Simulation summary

r2SCAN meta-GGA run on Os2Pt (P-3m1) finished: cell volume per atom = 14 Å³ per atom
r2SCAN+rVV10 run on trigonal Mo2ScTlO8 (P-3m1) finished: cell volume per atom = 18 Å³ per atom
r2SCAN meta-GGA run on rhombohedral Ag2Pd2Li (R-3m) finished: cell volume per atom = 15 Å³ per atom
r2SCAN meta-GGA run on tetragonal Li5H (I4/mmm) finished: cell volume per atom = 16 Å³ per atom
r2SCAN meta-GGA run on tetragonal LaGeB (I41md) finished: cell volume per atom = 19 Å³ per atom
r2SCAN+rVV10 run on LiLuNiSn (F-43m) finished: cell volume per atom = 16 Å³ per atom
r2SCAN+rVV10 run on half-Heusler SnAuSc (F-43m) finished: cell volume per atom = 22 Å³ per atom [lab value: volume 22.04 Å³/atom (diffraction)]
r2SCAN meta-GGA run on trigonal CoTiAs2 (P-3m1) finished: cell volume per atom = 16 Å³ per atom
r2SCAN+rVV10 run on monoclinic SbAs3S6 (Pc) finished: cell volume per atom = 24 Å³ per atom
r2SCAN+rVV10 run on orthorhombic VK2F7 (Imm2) finished: cell volume per atom = 17 Å³ per atom
r2SCAN meta-GGA run on hexagonal Na2O2 (sodium peroxide) (P-62m) finished: cell volume per atom = 12 Å³ per atom [lab value: volume 12.48 Å³/atom (diffraction)]
r2SCAN+rVV10 run on tetragonal RuZr4As (I422) finished: cell volume per atom = 19 Å³ per atom